crystal  symmetry  system  theory  remark  result  expt.
MgTi2P2O10  No. 14  neutral Ti interstitial (Ti_i), 30-atom cell, μi = μi(pure element)  DFT (PBEsol)  -  ΔEf -0.59 eV  -
Ge3SiO8  No. 10  -  DFT (PBE)  -  a-axis length 4.419 Å; unit cell dimension b 2.852 Å; c lattice constant 8.863 Å  -
tetragonal GeO2  -  P at the O position (PO), 6.25% P substitution  DFT (PBEsol)  -  total spin moment per cell 0.969 μB; max. atomic spin moment ms 0.326 μB  -
TaNbC2  P4/mmm  (110) surface, 8.9 Å film  RPBE  -  work function φ 3.25 eV  -
PtNiGe2  Pmn21  (100) surface, 7.2 Å film  WC  -  work function φ 4.64 eV  -
SnSiO4  No. 65  Ag at the Si position (AgSi), 1/4 substitution  HSE06 hybrid DFT  -  computed maximum gap around the Fermi energy 1.295 eV; computed occupied-unoccupied gap 0.545 eV; total spin moment per cell 1 μB; max. atomic spin moment ms 0.180 μB  -
MoP4  C2/c  (001) surface, 10.8 Å film  DFT (PBE)  -  work function φ 4.83 eV  -
CuAlSSe  Cc  -  PET-OMAD-S+D3(BJ) (machine-learned potential)  -  enthalpy of formation -0.70 eV atom⁻¹  -
LaYTa2O8  No. 3  Nb at the Ta position (NbTa) (site 1 of 2), 1/4 substitution  HSE06@PBE  -  computed maximum gap around the Fermi energy 5.667 eV; computed occupied-unoccupied gap 5.667 eV  -
Ga2PSb  No. 31  (100) surface plane, 4.1 Å slab  DFT (PBE)  -  mean nearest-neighbour distance 2.399 Å; film thickness t from the outermost nuclear positions 2.961 Å; separation of the closest pair of atoms 2.314 Å  -
Ni3RuSi8  No. 221  neutral Ni-site vacancy (VNi), 24-atom cell, μi = μi(pure element)  DFT-LDA  doubtful: it includes the strain energy of another functional's geometry  ΔEf 2.57 eV  -
Na3AuS2  No. 167  Ni at the Au position (NiAu), 1/4 substitution  DFT (PBEsol)  -  total spin moment per cell 0.998 μB; max. atomic spin moment ms 0.719 μB  -
Nb2W2Mo  No. 12  -  DFT (PBE)  -  mean density of states in a window of roughly ±0.2 eV centred on EF 0.500 states/eV per atom  -
beta-GaS  No. 194  nanosheet, layer number N = 1  DFT-LDA  doubtful  direction-averaged hole mass mh (harmonic mean) 3.150 m0  -
BiSbI6  -  nanosheet  DFT-LDA  -  conduction band minimum below the vacuum level 3.89 eV  -
TlCl  Fm-3m  I substituting for Cl, 1 in 16  DFT (PBE)  -  a-axis length 6.573 Å; average distance from the dopant site to its 6 nearest neighbors 3.428 Å; volume change per atom 2.078 %  -
ZrO2  P42/nmc  (100) surface, 5.4 Å film  DFT (PBEsol)  -  conduction band minimum below the vacuum level 2.17 eV  ZrO2 (phase not stated): electron affinity 2.5 eV
CaO  -  (001) surface plane, 11.9 Å slab  PBE+D3(BJ)  -  surface formation energy 1.11 J m-2  CaO (Fm-3m): mean surface energy 1.31 J/m² (298 K, surface enthalpy)
MgHgS2  No. 160  -  r2SCAN meta-GGA  -  volume per atom 24.3 Å³ per atom  -
beta-Ga2O3  C2/m  (100) surface, 17.9 Å film  r2SCAN meta-GGA  -  conduction band minimum below the vacuum level 4.49 eV  electron affinity 4 eV (single crystal, (100) face, photoemission spectroscopy)
scheelite-type BiAsO4  -  (001) surface plane, 11.9 Å slab  RPBE  -  computed lowest direct band-gap energy E_dir 2.624 eV  -
Sr2HfTiO6  No. 225  -  DFT (PBE)  -  volume per atom 13.3 Å³ per atom  -
Si3C  No. 166  -  DFT (PBEsol)  -  mean density of states in a window of roughly ±0.4 eV centred on EF 0.230 states/eV per atom  -
MoGe2  No. 62  (001) surface plane, 8.5 Å slab  PW91  -  work function φ 3.73 eV  -